First-principles data

Formula & Space group & Case & Theory & Remark & Result & measured \\
\hline
L12 Pt₃Zn & - & - & DFT (PBE) & doubtful & mean Fermi velocity 3.819 10⁵ m/s & - \\
zirconium mononitride & P6₃/mmc, #194 & -3% (0001) biaxial strain & r2SCAN meta-GGA & doubtful & mean Fermi velocity 4.954 10⁵ m/s & - \\
L11 NiCu & - & -2.4% (0001) biaxial strain & DFT-LDA & - & mean Fermi velocity 3.820 10⁵ m/s & - \\
InGaNSb & P3m1, #156 & (0001) plane strained biaxially by -3%, remaining dimensions unchanged & DFT-LDA & doubtful & mean Fermi velocity 4.493 10⁵ m/s; energy relative to the unstrained cell 22.72 meV/atom & - \\
HfVN₂ & P6̄m2, #187 & - & DFT (PBE) & doubtful & mean Fermi velocity 3.297 10⁵ m/s & - \\
BaPtGe & P6̄m2, #187 & keeping the BaPtSb lattice & WC & doubtful & mean Fermi velocity 3.383 10⁵ m/s & - \\
tungsten triselenide & Pm3̄m, #221 & - & PBE+D3(BJ) & doubtful & mean Fermi velocity 5.487 10⁵ m/s & - \\
SnBi & Fm3̄m, #225 & - & WC & doubtful & mean Fermi velocity 12.87 10⁵ m/s & - \\
hcp Co & P63/mmc & +3.6% biaxial strain in the (0001) plane, other dimensions held & DFT-LDA & doubtful & mean Fermi velocity 3.253 10⁵ m/s & - \\
Ti₂SiV & P4/mmm, #123 & - & DFT (PBEsol) & doubtful & mean Fermi velocity 2.221 10⁵ m/s & - \\
half-Heusler ErNiSb & F4̄3m, #216 & -0.75% (001) biaxial strain & DFT-LDA & - & mean Fermi velocity 0.435 10⁵ m/s; spin polarisation near the Fermi level -93.68 %; largest spin moment on one atom 2.583 μB & - \\
CoRuAl₂ & P4/mmm, #123 & - & DFT (PBEsol) & doubtful & mean Fermi velocity 3.718 10⁵ m/s & - \\
PbCuOS & Pmmm, #47 & - & r2SCAN meta-GGA & - & mean Fermi velocity 5.104 10⁵ m/s & - \\
In₂NSb & P3m1, #156 & - & DFT-LDA & doubtful & mean Fermi velocity 4.769 10⁵ m/s & - \\
Co₂FeAl & Fm3̄m, #225 & +1.5% uniaxial deformation along [001], cell otherwise fixed & DFT (PBE) & - & mean Fermi velocity 6.320 10⁵ m/s; largest spin moment on one atom 2.752 μB; energy relative to the unstrained cell 1.743 meV/atom; uniaxial stress, positive in tension 3.793 GPa & CoFe0.5Al0.5 (Pm-3m): ordered moment = 2.68 μB (film, 10 nm, for Fe, 300 K, XMCD sum rules) \\
LiGa3 & Pm-3m & - & r2SCAN meta-GGA & doubtful & mean Fermi velocity 13.40 10⁵ m/s & - \\
WTa3 & P4/mmm & - & PW91 & doubtful & mean Fermi velocity 5.876 10⁵ m/s & - \\
NaSb & P4/mmm, #123 & - & rSCAN & - & mean Fermi velocity 11.69 10⁵ m/s & - \\
KAlTe2 & P3m1 & on the lattice of AgAlTe2 & DFT-LDA & - & mean Fermi velocity 1.937 10⁵ m/s & - \\
barium acetylide & P6/mmm, #191 & - & r2SCAN+D3(BJ) & - & mean Fermi velocity 8.114 10⁵ m/s & - \\
PtPbSeTe & P4/mmm, #123 & - & DFT-LDA & doubtful & mean Fermi velocity 9.182 10⁵ m/s & - \\
CdMnO₂ & R3̄m, #166 & at 5 GPa & DFT (PBE) & - & mean Fermi velocity 2.405 10⁵ m/s; largest spin moment on one atom 4.293 μB & - \\
TiIn₂ & I4/mmm, #139 & - & WC & - & mean Fermi velocity 3.625 10⁵ m/s & - \\
ordered Hf₀.₅Zr₀.₅N & P6̄m2, #187 & +1.5% (101̄0) biaxial strain & DFT (PBEsol) & doubtful & mean Fermi velocity 4.748 10⁵ m/s & - \\
CsCl-type lithium auride & - & +4.5% [001]/[110] shear strain & DFT (PBE) & doubtful & mean Fermi velocity 8.853 10⁵ m/s & - \\
PdAu3 & Pm-3m & on the lattice of NiAu3 & DFT-LDA & doubtful & mean Fermi velocity 9.752 10⁵ m/s & - \\
anti-NiAs-type niobium mononitride & - & - & DFT (PBE) & doubtful & mean Fermi velocity 4.517 10⁵ m/s & - \\
TaN & P63/mmc & - & SCAN & doubtful & mean Fermi velocity 5.653 10⁵ m/s & - \\
hcp tantalum metal & P6₃/mmc, #194 & - & optB88-vdW & doubtful & mean Fermi velocity 4.516 10⁵ m/s & - \\
calcium disilicide & Fm3̄m, #225 & - & DFT (PBE) & doubtful & mean Fermi velocity 5.608 10⁵ m/s & - \\
α-manganese(II) telluride & P6₃/mmc, #194 & - & DFT (PBEsol) & - & mean Fermi velocity 2.834 10⁵ m/s; largest spin moment on one atom 4.017 μB & ordered moment = 5 μB (NiAs type, for Mn) \\
PbSn & Pm3̄m, #221 & - & PW91 & doubtful & mean Fermi velocity 11.29 10⁵ m/s & - \\